DFT results

MoReS4 (space group P21/m), 4 GPa | rev-vdW-DF2 | V/N: 16.9 Å3/atom
SnSeO (space group P31) | r2SCAN | V/N: 25.3 Å3/atom
FeAgCu2 (space group I-4m2) | PBEsol | V/N: 12.9 Å3/atom
CoPd2PtTe6 (space group R-3), 0.5 GPa | SOGGA | V/N: 21.8 Å3/atom
Ga8PAs4Sb3 (space group R3m) | PBEsol | V/N: 24.5 Å3/atom
C18H8B2N4O4 (space group P-1) | CHGNet 0.3.0+D3(BJ) (machine-learned potential) | V/N: 10.5 Å3/atom; vs observed: volume = 11.64 Å³/atom (173 K, diffraction)
Nb4W5 (space group P-3m1) | MS-B86bl | V/N: 16.6 Å3/atom
CsRbWO4 (space group I-4) | PBEsol | V/N: 30.4 Å3/atom
Mg4In3Ge (space group P4/mmm) | MS1 | V/N: 21.7 Å3/atom
Ba2CaSb2 (space group P-3m1) | r2SCAN | V/N: 41.4 Å3/atom
C2Cl4N3P (space group Cmcm), 0.5 GPa | SevenNet-l3i5+D3(BJ) (machine-learned potential) | V/N: 19.0 Å3/atom
Ta2Co2Ag (space group P4/mbm) | PBEsol | V/N: 14.3 Å3/atom
Fe4CoPd2Ni (space group I4/mmm) | PBEsol | V/N: 12.0 Å3/atom
RhPt5Ru4 (space group P4/mmm) | r2SCAN | V/N: 14.4 Å3/atom
In4AlAs5 (space group Cm), +0.75% biaxial strain in the (100) plane | r2SCAN | V/N: 27.5 Å3/atom
C6H2Br2N2O (space group P212121), at 3 GPa | rVV10 | V/N: 12.1 Å3/atom; vs observed: C6H2Br2N2O (P212121) at ambient pressure: volume = 13.87 Å³/atom (200 K, diffraction)